First-principles data

crystal  symmetry  case  theory  remark  result  expt.
AlGa3N3Sb  Cm  -  BEEF-vdW  -  volume 17.6 Å³ per atom  -
AgGeP  R3m  -  r²SCAN  without LO-TO splitting  highest zone-center phonon 428 cm⁻¹  -
Mg2NbZn3  P4/mmm  -  MACE-MPA-0 (machine-learned potential)  doubtful: it relaxed to a cell whose proportions differ from the given one's by over 8%  bulk modulus 70 GPa  -
RuIr2  Cmcm  lattice fixed to that of RuCu2  r²SCAN  -  mean distance to the nearest neighbour 2.574 Å; mean distance from the Ir site to its 12 nearest neighbours 2.600 Å  -
MoCo3  I4/mmm  -  r²SCAN  -  magnetic moment 0.57 μB per atom  -
Mg3Y  Pm-3m  -  WC  without LO-TO splitting  highest zone-center phonon 232 cm⁻¹  -
LuMoO4Cl  P-1  under biaxial strain of +2% in the (001) plane, other dimensions fixed  DSH+SOC  -  computed band gap 5.33 eV  -
CdHg2Zn2Se5  I-4m2  +1% (001) biaxial strain  GGA-PBEsol  -  lowest optical phonon at the zone centre (negative if imaginary) 23.15 cm⁻¹  -
HfNi2P2  P-3m1  -  MACE-MPA-0 (machine-learned potential)  -  formation energy -0.90 eV per atom  -
ordered Mg0.5Zn0.5S  P3m1  -  PBEsol on HSE06 bands + SOC  -  electron mobility at 300 K (mean over directions) 283.7 cm²/(V s); electron mobility at 300 K (in the basal plane) 298.4 cm²/(V s); electron mobility at 300 K (along c) 254.4 cm²/(V s); electron mobility at 300 K (in the strained plane, on average) 298.4 cm²/(V s); electron mobility at 300 K (normal to the strained plane) 254.4 cm²/(V s); hole mobility at 300 K (mean over directions) 18.29 cm²/(V s)  -
Zn3Sc2Os  P4/mmm  on the lattice of Mg3Sc2Os  r2SCAN+SOC  -  density of states within about 0.2 eV of the Fermi level 0.394 states/eV per atom  -
Au2ZrP2  P-3m1  -  HSE  -  volume 18.2 Å³ per atom  -
Mg4Zn2S4TeSe  Cm  -  LDA  -  computed band gap 2.27 eV  -
Sr2FeO2F2  I4/mmm  -  HSE  -  bulk modulus 95 GPa  -
Co2MnIn  Fm-3m  -  r2SCAN+rVV10  -  volume 13.3 Å³ per atom  -
SnGeSiO6  P312  -  r²SCAN  -  lattice constant a 4.762 Å; lattice constant c 4.398 Å; density 6.065 g/cm³; mean distance to the nearest neighbour 1.827 Å; shortest distance from Sn to its first shell of neighbours 2.088 Å; longest distance from Sn to its first shell of neighbours 2.088 Å  -
Cd2La2CuAgP4  Cm  -  r²SCAN  doubtful  electron effective mass 0.35 electron masses  -
HfNbInC  P-3m1  -  r²SCAN  -  density of states within about 0.2 eV of the Fermi level 0.263 states/eV per atom  -
Ir7Sn  Fm-3m  -  PET-MAD-S 1.6 (machine-learned potential)  -  bulk modulus 280 GPa  -
Ba3As2  P-3m1  -  r²SCAN  -  formation energy -1.30 eV per atom  -
ScMnAsO  P4/nmm  +1% (001) biaxial strain  GGA-PBEsol  -  volume 13.8 Å³ per atom  -
TiNbSb  I4/mmm  -  PET-MAD-S 1.6 (machine-learned potential)  -  formation energy -0.45 eV per atom  -
1T-SnSe2  P-3m1  -  LDA  -  volume 24.4 Å³ per atom  volume 25.64 Å³/atom (diffraction)
Cs2TeI4  I4/mmm  -  r²SCAN  -  lowest optical phonon at the zone centre (negative if imaginary) 15.17 cm⁻¹  -
Mg6AuZn  I4/mmm  -  GGA-PBEsol  -  lowest optical phonon at the zone centre (negative if imaginary) 50.59 cm⁻¹; resistivity from phonons at 300 K (in the basal plane) 7.305 μΩ cm; resistivity from phonons at 300 K (along c) 7.573 μΩ cm; electron-phonon coupling constant λ 0.396; electrons' mean free path at 300 K 13.62 nm  -
Mg2CuGaSe4  I-42m  [110] axis strained uniaxially by +0.8%  HISS+SOC  -  computed smallest direct gap 2.602 eV  -
Co5Al  Cmmm  -  GGA-PBEsol  -  longitudinal speed of sound in a polycrystal 6.330 km/s; transverse speed of sound in a polycrystal 3.303 km/s; elastic Debye temperature 498.6 K  -
Ba3Tl2O6  I4/mmm  -  rSCAN  doubtful: it includes the strain energy of another functional's geometry  formation energy -1.99 eV per atom  -
chalcostibite CuSbS2  -  -  WC  -  volume 20.5 Å³ per atom  volume 20.69 Å³/atom (diffraction)
SrAg4P2  R-3m  -  GGA-PBEsol  -  formation energy -0.30 eV per atom  -
Mg2AsN3  Cmc2_1  -  GGA-PBEsol  -  transverse speed of sound in a polycrystal 4.298 km/s; elastic Debye temperature 621.6 K  -
LiNbRhGa  F-43m  -  MS1  -  hole mass (harmonic mean over directions) 0.279 m_e  -